DFT results

As measured, unstrained MgAu (Pm-3m) has a volume of 17.48 Å³/atom (diffraction). We ran vdW-DF-cx on CsCl-type MgAu (uniaxially strained by -0.8% along [001]) and found that its cell volume per atom is 17.4 A^3/atom.
As measured, unstrained ZrC (Fm-3m) has a volume of 12.98 Å³/atom (298 K, diffraction). When rock-salt ZrC [Fm-3m] (+1.5% uniaxial strain along [110]) is calculated with GGA-PBEsol, the cell volume per atom is 12.8 A^3/atom.
We ran SCAN on CdCo₂Ge [Fm3̄m] and found that its cell volume per atom is 13.3 A^3/atom.
When RhPtCu2 [P4/mmm] is calculated with GGA-PBEsol, the cell volume per atom is 12.9 A^3/atom.
When TiTaCo₆ [P6̄m2] is calculated with GGA-PBEsol, the cell volume per atom is 11.3 A^3/atom.
We ran GGA-PBEsol on Al₃NP₂ [P3m1] (-0.8% equibiaxial strain in (112̄0)) and found that its cell volume per atom is 16.7 A^3/atom.
Measurements on unstrained GaAs (F-43m) find a volume of 22.59 Å³/atom (diffraction). When zinc-blende GaAs [F-43m] (+4.5% biaxial strain in the (001) plane) is calculated with PET-MAD-S 1.6+D3(BJ) (machine-learned potential), the cell volume per atom is 23.5 A^3/atom.
We ran GGA-PBEsol on HfNbC2 [P-3m1] and found that its cell volume per atom is 12.2 A^3/atom.
Experiment gives unstrained YIn3 (Pm-3m) a volume of 24.33 Å³/atom (diffraction). When AuCu3-type YIn₃ (+0.5% equibiaxial strain in (001)) is calculated with GGA-PBEsol, the cell volume per atom is 24.0 A^3/atom.
When ScAs (Fm-3m) is measured, the volume is 20.39 Å³/atom (diffraction). When rock-salt ScAs is calculated with GGA-PBEsol, the cell volume per atom is 19.9 A^3/atom.
In experiments on BaSe (Fm-3m), the volume is 35.94 Å³/atom (diffraction). We ran GGA-PBE on rock-salt BaSe [Fm3̄m] and found that its cell volume per atom is 36.9 A^3/atom.
Measurements on SrS (Fm-3m) find a volume of 27.27 Å³/atom (diffraction). When B1 SrS is calculated with PET-OMat-S (machine-learned potential), the cell volume per atom is 27.9 A^3/atom.
Measurements on K (Im-3m) find a volume of 75.62 Å³/atom (diffraction). When K [Fm-3m] is calculated with RPBE, the cell volume per atom is 67.0 A^3/atom.
In experiments on unstrained TiN (Fm-3m), the volume is 9.49 Å³/atom (diffraction). When osbornite (TiN) (+0.5% equibiaxial strain in (110)) is calculated with GGA-PBE, the cell volume per atom is 9.7 A^3/atom.
When Ti₂VCN₂ [I4/mmm] is calculated with PET-MAD-S 1.6 (machine-learned potential), the cell volume per atom is 9.4 A^3/atom.
When HfN (Fm-3m) is measured, the volume is 11.53 Å³/atom (diffraction). When rock-salt HfN [Fm3̄m] is calculated with PET-OMat-S (machine-learned potential), the cell volume per atom is 11.6 A^3/atom.
We ran PET-OMat-S (machine-learned potential) on TiMoC [P3m1] and found that its cell volume per atom is 12.7 A^3/atom.
In the lab, unstrained BP (F-43m) shows a volume of 11.68 Å³/atom (diffraction). When zinc-blende BP (+3% equibiaxial strain in (001)) is calculated with PET-OMat-S (machine-learned potential), the cell volume per atom is 12.3 A^3/atom.
In experiments on ScPd3 (Pm-3m), the volume is 15.79 Å³/atom (diffraction). When L12 ScPd3 [Pm-3m] is calculated with PET-OMat-S (machine-learned potential), the cell volume per atom is 16.1 A^3/atom.
In experiments on unstrained Sn (Fd-3m), the volume is 34.19 Å³/atom (diffraction). We ran r²SCAN+rVV10 on diamond cubic Sn (+2.4% equibiaxial strain in (111)) and found that its cell volume per atom is 36.1 A^3/atom.
Measurements on BaS (Fm-3m) find a volume of 32.58 Å³/atom (diffraction). We ran GGA-PBE on B1 BaS and found that its cell volume per atom is 33.4 A^3/atom.
We ran GGA-PBEsol on SiGe3O8 [Immm] and found that its cell volume per atom is 9.0 A^3/atom.
When MoHfC₂ [P3̄m1] is calculated with GGA-PBEsol, the cell volume per atom is 11.6 A^3/atom.
We ran GGA-PBEsol on K₃Ba [Fm3̄m] (remark: doubtful) and found that its cell volume per atom is 67.9 A^3/atom.
Experimentally, InP (F-43m) has a volume of 25.03 Å³/atom (diffraction). We ran GGA-PBEsol on zinc-blende InP [F-43m] and found that its cell volume per atom is 25.4 A^3/atom.
When D022 TiAl3 [I4/mmm] (at 3 GPa) is calculated with LDA, the cell volume per atom is 14.6 A^3/atom.
When ordered Ga₀.₅Al₀.₅P [P3m1] (at a pressure of 4 GPa) is calculated with SCAN, the cell volume per atom is 19.7 A^3/atom.
When TaNbC2 [P4/mmm] is calculated with GGA-PBE, the cell volume per atom is 11.2 A^3/atom.
We ran GGA-PBE on In2BPSb2 [I-4m2] and found that its cell volume per atom is 26.5 A^3/atom.
We ran LDA on chalcopyrite LiGaTe₂ and found that its cell volume per atom is 28.1 A^3/atom.
In the lab, unstrained SiC (F-43m) shows a volume of 10.35 Å³/atom (diffraction). We ran PET-OMAD-S (machine-learned potential) on 3C-SiC (uniaxially strained by -2% along [001]) and found that its cell volume per atom is 10.3 A^3/atom.
In the lab, AgCl (Fm-3m) at ambient pressure shows a volume of 21.33 Å³/atom (diffraction). We ran LDA on rock-salt AgCl [Fm-3m] (at 6 GPa) and found that its cell volume per atom is 17.9 A^3/atom.